Calculated properties

crystal & space group & system & lab value & functional & calculated smallest direct gap [eV] \\
\hline
Cl$_{2}$HgO$_{2}$Pb$_{2}$ (110) surface & C2/m & 7.3 Å film & - & LDA & 2.933 \\
AlLaLu$_{2}$O$_{6}$ (010) surface & Pmn2$_{1}$ & 11.1 Å film & - & HISS & 4.819 \\
FH$_{2}$K$_{3}$ (100) surface & Immm & 5.8 Å film & - & HSE06 & 3.661 \\
OsSbTe & P21/c & - & - & r2SCAN & 1.302 \\
ordered Cs$_{0.2}$Rb$_{0.8}$F (100) surface & C2/m & 17.4 Å film & - & r2SCAN & 4.767 \\
ordered Mg$_{0.25}$Zn$_{0.75}$O & - & film, in (100) orientation,, about 11 Å thick, with Sn for the outermost Zn & - & HSE12 & 3.141 \\
CuGaOS (001) surface & P2$_{1}$/c & 14.7 Å film & - & HSE06 & 1.850 \\
Na$_{2}$O$_{6}$TeZr (11-20) surface & R-3 & 8.3 Å film & - & HSE06 & 3.691 \\
InGa3TeSe3 & Cm & - & - & r2SCAN+D4 & 0.969 \\
Al$_{5}$As$_{6}$In (100) surface & C2 & 6.1 Å film & - & HSE06 & 1.109 \\
ordered Zr$_{0.5}$Ti$_{0.5}$O$_{2}$ & P-42$_{1}$m & - & Zr0.5Ti0.5O2 (alloy, Pbcn): band gap 3.65 eV (diffuse reflectance at room temperature) & HSE06 & 4.024 \\
ordered Ga$_{0.4}$Al$_{0.6}$N (001) surface & C2/m & 9.2 Å film & Ga0.4Al0.6N (alloy, wurtzite, P63mc): band gap 4.72 eV (film, 295 K, optical transmission) & HSEsol & 3.311 \\
ClI$_{2}$Li$_{3}$ (100) surface & Imm2 & 8.6 Å film & - & HSE06 & 5.514 \\
CdCl$_{4}$K$_{2}$ (100) surface & C2/m & 22.9 Å film & - & optB88-vdW & 3.818 \\
Cl$_{4}$Sr (100) surface & P-1 & 5.1 Å film & - & HSE06 & 4.512 \\
H$_{2}$Rb$_{2}$Te (010) surface & C2/c & 5.9 Å film & - & HSE06 & 2.750 \\
ordered Ga$_{2}$Se$_{1.5}$Te$_{1.5}$ (010) surface & Cm & 6.1 Å film & - & HSE06 & 2.234 \\
GaInSSe & P3m1 & - & - & r2SCAN+D3(BJ)-ATM & 1.018 \\
CdN$_{2}$Si & I-42d & - & - & r2SCAN & 2.724 \\
Cd$_{2}$MgS$_{5}$Zn$_{2}$ (010) surface & Cm & 5.9 Å film & - & HSE06 & 3.287 \\
KGeO6I & P312 & - & - & PBEsol & 2.801 \\
S$_{2}$TeTl$_{2}$ (110) surface & Cmc2$_{1}$ & 17.8 Å film & - & HSE06 & 1.493 \\
Br$_{4}$K$_{2}$Sn & C2/m & - & - & N12 & 2.557 \\
Mo2SSeTe2 & C2/m & - & - & HSE06+D3 & 1.615 \\